Calculated properties

When PdMo13S26 [R3] is calculated with HSE06+D3, the calculated VBM–CBM gap is 1.33 eV.
We ran HSE on V14Mo14O76Te [P1] and found that its calculated smallest direct gap is 1.74 eV and its bandgap calculated with spin–orbit coupling (SOC) is 1.74 eV.
We ran r²SCAN on Zr4N5 [I4/m] and found that its V/N is 13.1 Å3/atom.
We ran PBEsol ΔSCF, scaled to measurement on Sr2LaAlO5 [Ima2] (site: Sr2) and found that its estimated energy of the first Ce³⁺ 4f–5d absorption band is 2.63 eV.
We ran HSE06, as a correction to r2SCAN+rVV10 on a (0001)-oriented surface of ilmenite-type MgGeO3 and found that its HSE06 depth of the valence band maximum below the vacuum level is 6.64 eV and its electron affinity (EA) from the HSE06 hybrid functional is 0.68 eV.
When Hf3Os2Hg2 [I4/mmm] is calculated with r²SCAN, the bulk modulus is 135 GPa.
We ran r2SCAN+rVV10 on KNaS4 [I-42d] and found that its V/N is 24.6 Å3/atom.
When RhTi4Se8 [P-3m1] is calculated with r²SCAN, the V/N is 20.6 Å3/atom.
When RbCuSe [Pnma] is calculated with r2SCAN+rVV10, the density is 3.97 g/cm3, the formation energy ΔE_cp relative to the most competing phases is -2 meV per atom and the cohesive energy per atom is 3.34 eV per atom.
When Li2PtAl [F-43m] is calculated with RPA on RPBE's orbitals, for r2SCAN's lowest face, the E_surf (RPA) is 0.95 J/m^2.
When a (013)-oriented surface of Ca2Cu2Ga [Immm] is calculated with r²SCAN, the work function is 3.28 eV.
We ran r²SCAN on Gd3ErTi4O14 [R-3m] (remark: 4f levels left out) and found that its calculated VBM–CBM gap is 3.17 eV.
We ran HSE on TlLa11Nb4O28 [P1] and found that its V/N is 14.9 Å3/atom.
We ran r²SCAN on the (10-14) surface of LaDyAl2O6 [R32] and found that its E_surf is 1.50 J/m^2.
We ran r²SCAN on K2Cu2ThS4 [C2/m] and found that its electronic dielectric permittivity ε_el (r2SCAN meta-GGA) is 5.33.
When CsSc5Al2Hf2N10 [P-3m1] is calculated with r2SCAN+rVV10, the density is 6.12 g/cm3, the formation energy ΔE_cp relative to the most competing phases is 81 meV per atom and the cohesive energy per atom is 6.40 eV per atom.
When a (203)-oriented surface of NiGe2 [P4/mbm] (spin-restricted) is calculated with r²SCAN, the E_surf is 0.88 J/m^2.
We ran r2SCAN+rVV10 on a (0001)-oriented surface of LiAlNb2Se4Cl3 [R3] and found that its E_surf is 0.07 J/m^2.
When β-ZnP2 [P21/c] is calculated with a search for surface states (r2SCAN), the calculated band gap narrowing due to unoccupied surface states is 0.00 eV, the calculated energy by which filled surface states extend into the bandgap is 0.00 eV and the calculated energy range of the band gap covered by surface states is 0.00 eV.
When ScAsTe [P4/nmm] is calculated with r²SCAN, the calculated VBM–CBM gap is 0.00 eV.
We ran r²SCAN on the (010) surface of CuHgPS4 [Pna21] and found that its E_surf is 0.17 J/m^2.
We ran r²SCAN on Sr2Bi3FeO12 [P-1] and found that its bulk modulus is 112 GPa.
We ran r2SCAN+rVV10 on Ba3GeO [Im-3] and found that its area-weighted mean surface energy from the Wulff construction is 0.57 J/m^2, its area fraction of the dominant facet family in the Wulff shape is 98 %, its flatness of the Wulff construction is 1, its elongation of the equilibrium morphology is 1, its Wadell sphericity of the Wulff polyhedron is 0.91 and its 5 nm particle formation energy is -1.403 eV per atom.
We ran r²SCAN on Zr8Ni32Si16C [C2/m] (spin-restricted) and found that its V/N is 12.4 Å3/atom.
When a (0001)-oriented surface of Ba2MnPd2 [P-3m1] is calculated with r²SCAN, the E_surf is 0.21 J/m^2.
When BaIrAs2 [P2_1/m] is calculated with r²SCAN, the bulk modulus is 73 GPa.
When a (110)-oriented surface of Ag3SnGe4P6 [I-42m] is calculated with r²SCAN (remark: perhaps lowered by a distortion), the E_surf is 0.88 J/m^2.
We ran r²SCAN on a (001)-oriented surface of Ba2Ac5As3S4 [I4/mmm] and found that its E_surf is 0.37 J/m^2.
We ran r²SCAN on MoTe [P6/m] (spin-restricted) and found that its heat of formation is -0.27 eV per atom.
We ran r²SCAN on BaCaMg4N4 [P-3m1] and found that its calculated smallest direct gap is 1.51 eV.
We ran r2SCAN+rVV10 on BaSm2ZnSe5 [I4/mcm] and found that its heat of formation is -1.94 eV per atom.
We ran r2SCAN+rVV10 on a (01-12)-oriented surface of YGaF6 [R-3] (different surface termination) and found that its E_surf is 0.90 J/m^2.